Simulation summary

Formula & Symmetry & Case & Method & Result & observed \\
\hline
BaIrCl$_{6}$ & R$\bar{3}$m & - & r²SCAN & volumetric mass density 4.386 g/cm^3; avg. NN distance r$_{NN}$ 2.442 Å; a 9.340 Å; unit-cell edge length c 8.151 Å; average distance from the Cl site to its first coordination shell 2.322 Å & - \\
KAg$_{2}$AlF$_{6}$ & Fm$\bar{3}$m & - & HSE & volumetric mass density 4.309 g/cm^3; avg. NN distance r$_{NN}$ 2.109 Å; a 8.481 Å; average distance from the K site to its 6 nearest neighbors 2.438 Å & - \\
BeZn$_{7}$S$_{5}$Se$_{3}$ & P3m1 & - & r²SCAN & volumetric mass density 4.472 g/cm^3; avg. NN distance r$_{NN}$ 2.310 Å; a 3.839 Å; unit-cell edge length c 25.14 Å; average distance from the Be site to its 4 nearest neighbors 2.265 Å & - \\
W2VS3Se3 & Cm & - & r²SCAN+D3(BJ) & volumetric mass density 7.355 g/cm^3; avg. NN distance r$_{NN}$ 2.414 Å; a 16.83 Å; cell length b 3.242 Å; unit-cell edge length c 6.540 Å; conventional unit cell angle β 107.9 degrees & - \\
ordered MnS$_{0.25}$Se$_{0.25}$Te$_{0.5}$ & R3m & - & GGA-PBEsol & volumetric mass density 4.672 g/cm^3; avg. NN distance r$_{NN}$ 2.521 Å; a 4.153 Å; unit-cell edge length c 41.83 Å; average distance from the Mn site to its 4 nearest neighbors 2.577 Å & - \\
Ti4Pt & R-3m & - & r²SCAN & volumetric mass density 7.995 g/cm^3; avg. NN distance r$_{NN}$ 2.676 Å; a 4.475 Å; unit-cell edge length c 13.89 Å; average distance from the Ti site to its 14 nearest neighbors 2.933 Å & - \\
Mg$_{2}$Si$_{2}$AsP$_{3}$ & C2 & - & r²SCAN & volumetric mass density 2.646 g/cm^3; avg. NN distance r$_{NN}$ 2.334 Å; a 11.76 Å; cell length b 5.743 Å; unit-cell edge length c 5.782 Å; conventional unit cell angle β 118.8 degrees & - \\
NbMo$_{2}$C$_{2}$ & R$\bar{3}$m & - & r²SCAN & volumetric mass density 8.548 g/cm^3; avg. NN distance r$_{NN}$ 2.134 Å; a 3.064 Å; unit-cell edge length c 22.14 Å; average distance from the Mo site to its 3 nearest neighbors 2.110 Å & - \\
rock salt AlN & - & biaxial ε$_{∥}$ = +1%, (001) plane & r²SCAN & volumetric mass density 4.096 g/cm^3; avg. NN distance r$_{NN}$ 2.002 Å; shortest N nearest-neighbour distance 2.002 Å; longest N bond length in the first coordination shell 2.037 Å; lattice strain perpendicular to the (001) planes -0.733 % & unstrained AlN (cph, P63mc): density = 3.27 g/cm³ (from lattice parameter) \\
MgHg2O3 & Pmm2 & - & r²SCAN & volumetric mass density 8.564 g/cm^3; avg. NN distance r$_{NN}$ 2.059 Å; a 3.430 Å; cell length b 10.80 Å; unit-cell edge length c 4.958 Å; average distance from the Hg site to its 4 nearest neighbors 2.268 Å & - \\
Ca$_{2}$Li$_{2}$HfSe$_{5}$ & C2/m & - & HSE & volumetric mass density 4.877 g/cm^3; avg. NN distance r$_{NN}$ 2.640 Å; a 13.53 Å; cell length b 3.929 Å; unit-cell edge length c 10.13 Å; conventional unit cell angle β 122.5 degrees & - \\
MgBe$_{4}$S$_{2}$Se$_{3}$ & R3m & - & r²SCAN & volumetric mass density 3.394 g/cm^3; avg. NN distance r$_{NN}$ 2.188 Å; a 3.672 Å; unit-cell edge length c 45.44 Å; average distance from the Be site to its 4 nearest neighbors 2.221 Å & - \\
ZrRhAs & F$\bar{4}$3m & - & r²SCAN & volumetric mass density 7.971 g/cm^3; avg. NN distance r$_{NN}$ 2.631 Å; a 6.075 Å; average distance from the Zr site to its 4 nearest neighbors 2.631 Å & - \\
LaS$_{2}$ & Pma2 & - & r²SCAN & volumetric mass density 4.870 g/cm^3; avg. NN distance r$_{NN}$ 2.759 Å; a 8.103 Å; cell length b 4.115 Å; unit-cell edge length c 8.304 Å; average distance from the S site to its first coordination shell 2.837 Å & LaS2 (tetragonal): density = 4.9 g/cm³ \\
AuSbS$_{3}$ & Cmc2$_{1}$ & - & rVV10 & volumetric mass density 5.501 g/cm^3; avg. NN distance r$_{NN}$ 2.449 Å; a 3.638 Å; cell length b 19.39 Å; unit-cell edge length c 7.103 Å; average distance from the Au site to its 5 nearest neighbors 2.620 Å & - \\
TaW$_{2}$MoAs$_{4}$ & Amm2 & - & r²SCAN & volumetric mass density 11.92 g/cm^3; avg. NN distance r$_{NN}$ 2.562 Å; a 3.366 Å; cell length b 6.726 Å; unit-cell edge length c 11.62 Å; average distance from the As site to its 6 nearest neighbors 2.568 Å & - \\
Ba$_{4}$CuAu & P2/m & - & r²SCAN & volumetric mass density 5.425 g/cm^3; avg. NN distance r$_{NN}$ 3.405 Å; average bond length from Cu to its 8 closest atoms 3.407 Å; average bond length from Au to its 8 closest atoms 3.407 Å & - \\
Al$_{2}$InGa$_{2}$As$_{5}$ & Cm & - & r²SCAN & volumetric mass density 4.754 g/cm^3; avg. NN distance r$_{NN}$ 2.470 Å; a 21.17 Å; cell length b 4.070 Å; unit-cell edge length c 5.754 Å; conventional unit cell angle β 105.8 degrees & - \\
Sc$_{2}$OSeF$_{2}$ & R$\bar{3}$m & - & r²SCAN & volumetric mass density 4.668 g/cm^3; avg. NN distance r$_{NN}$ 2.231 Å; a 3.683 Å; unit-cell edge length c 40.50 Å; average distance from the Sc site to its first coordination shell 2.202 Å & - \\
CdPb3SSeTe2 & Cm & - & r²SCAN & volumetric mass density 7.178 g/cm^3; avg. NN distance r$_{NN}$ 2.780 Å; a 9.180 Å; cell length b 11.99 Å; unit-cell edge length c 6.511 Å; conventional unit cell angle β 134.8 degrees & - \\
BaAg$_{3}$Ga & I4mm & - & r²SCAN & volumetric mass density 7.312 g/cm^3; avg. NN distance r$_{NN}$ 2.794 Å; a 4.885 Å; unit-cell edge length c 10.10 Å; average bond length from Ag to its 4 closest atoms 2.751 Å & - \\
BeCu$_{2}$SiTe$_{4}$ & I$\bar{4}$ & - & r²SCAN & volumetric mass density 5.593 g/cm^3; avg. NN distance r$_{NN}$ 2.494 Å; a 5.892 Å; unit-cell edge length c 11.54 Å; average distance from the Si site to its 4 nearest neighbors 2.557 Å & - \\
CaYAgGa & F-43m & - & r²SCAN & volumetric mass density 5.358 g/cm^3; avg. NN distance r$_{NN}$ 3.137 Å; a 7.244 Å; average distance from the Ga site to its 8 nearest neighbors 3.137 Å & - \\
AgInTe2 & P-4m2 & - & r²SCAN & volumetric mass density 5.836 g/cm^3; avg. NN distance r$_{NN}$ 2.793 Å; a 4.547 Å; unit-cell edge length c 6.577 Å; average distance from the Ag site to its 4 nearest neighbors 2.780 Å & AgInTe2 (chalcopyrite, I-42d): density = 6.12 g/cm³ (X-ray) \\
BaPtAs$_{2}$ & Cmcm & - & r²SCAN & volumetric mass density 8.518 g/cm^3; avg. NN distance r$_{NN}$ 2.768 Å; a 4.691 Å; cell length b 17.18 Å; unit-cell edge length c 4.667 Å; average distance from the Pt site to its 5 nearest neighbors 2.567 Å & a = 4.66, b = 17.119, c = 4.608 Å (X-ray diffraction, on the paper's own axes) \\
HfTiNb8 & Cmmm & - & r²SCAN & volumetric mass density 8.807 g/cm^3; avg. NN distance r$_{NN}$ 2.839 Å; a 4.703 Å; cell length b 23.49 Å; unit-cell edge length c 3.310 Å; average bond length from Ti to its 8 closest atoms 2.888 Å & - \\
TiZr2Ru & I4/mmm & - & r²SCAN & volumetric mass density 7.374 g/cm^3; avg. NN distance r$_{NN}$ 2.817 Å; a 4.510 Å; unit-cell edge length c 14.67 Å; average distance from the Zr site to its 14 nearest neighbors 3.148 Å & - \\
TaW$_{2}$Mo$_{5}$ & I4/mmm & - & r²SCAN & volumetric mass density 13.38 g/cm^3; avg. NN distance r$_{NN}$ 2.737 Å; a 4.481 Å; unit-cell edge length c 12.71 Å; average distance from the W site to its 8 nearest neighbors 2.738 Å & - \\
TiCoNiAl$_{3}$ & I4/mmm & - & r²SCAN & volumetric mass density 5.191 g/cm^3; avg. NN distance r$_{NN}$ 2.527 Å; a 4.028 Å; unit-cell edge length c 19.44 Å; average bond length from Ni to its 8 closest atoms 2.475 Å; average bond length from Co to its 8 closest atoms 2.475 Å & - \\
Sr$_{6}$Ag$_{3}$Al$_{2}$Sn & C2 & - & r²SCAN & volumetric mass density 4.265 g/cm^3; avg. NN distance r$_{NN}$ 2.997 Å; a 10.78 Å; cell length b 11.71 Å; unit-cell edge length c 6.731 Å; conventional unit cell angle β 110.5 degrees & - \\
V6In2N & Fm-3m & - & GGA-PBEsol & volumetric mass density 7.530 g/cm^3; avg. NN distance r$_{NN}$ 2.200 Å; a 7.854 Å; average distance from the V site to its first coordination shell 2.035 Å & - \\
HfTa3Nb2Au2 & I4mm & - & r²SCAN & volumetric mass density 14.87 g/cm^3; avg. NN distance r$_{NN}$ 2.829 Å; a 4.791 Å; unit-cell edge length c 12.66 Å; average bond length from Ta to its 14 closest atoms 3.057 Å; average bond length from Hf to its 14 closest atoms 3.076 Å & - \\